Simulation summary

When MgZnW2O8 [P2] is calculated with MACE-MPA-0 (machine-learned potential), the average volume per atom is 12 Å³ per atom. When NiNb7Si8 [Pm] is calculated with LDA, the average DOS within approximately ±0.4 eV of the Fermi level is 0.487 states/eV per atom. When rock salt VO [Fm-3m] is calculated with PBE (remark: without LO-TO splitting), the top zone-centre optical mode is 210 cm-1. When NiFeB [Fmmm] (-1% (010) biaxial strain) is calculated with PBE, the maximum distance from Ni to its first-shell neighbors is 2.684 Å and the εzz (z normal to the (010) plane) is 0.728 %. When CsGeBr2I [Amm2] is calculated with PET-MAD-S 1.6 (machine-learned potential) (remark: without LO-TO splitting), the top zone-centre optical mode is 176 cm-1. We ran PBEsol on HfSiO4 [P-6m2] (-4.5% biaxial strain in the (0001) plane) and found that its unit-cell parameter a is 5.549 Å, its lattice constant c is 9.921 Å, its ρ is 3.396 g/cc, its avg. NN distance rNN is 1.683 Å, its distance from hafnium to the closest atom in its first coordination shell is 1.892 Å and its maximum distance from Hf to its first-shell neighbors is 1.951 Å. Experiment gives unstrained HfSiO4 (hafnon, zircon type, I41/amd) a density of 7 g/cm³. We ran PET-OMat-S (machine-learned potential) on Al4Cu3Ni [P4/mmm] (+1.5% (110) biaxial strain) and found that its average volume per atom is 13 Å³ per atom. We ran LDA on monoclinic NiP2 (-1.6% (100) biaxial strain) and found that its total energy per atom referenced to zero strain is 10.67 meV/atom and its direction-averaged in-plane stress σip (positive for tension) is -7.831 GPa. When Cu2GaAlO4 [C2/m] is calculated with PBE+D3(BJ), the calculated band gap is 1.2 eV. Measurements on CuAl0.5Ga0.5O2 (alloy, R-3m) find a band gap of 2.84 eV (optical absorption). We ran HSE06 on In8N7As [Fmm2] and found that its calculated band gap is 0.0 eV. We ran PBEsol on ordered Zr0.5Ti0.5Si2 [Amm2] (-0.5% (001) biaxial strain) and found that its average DOS within approximately ±0.2 eV of the Fermi level is 0.233 states/eV per atom. We ran RPBE on InCu2Ag [F-43m] and found that its average DOS within approximately ±0.2 eV of the Fermi level is 0.265 states/eV per atom and its avg. Fermi velocity vF is 12.90 10⁵ m/s.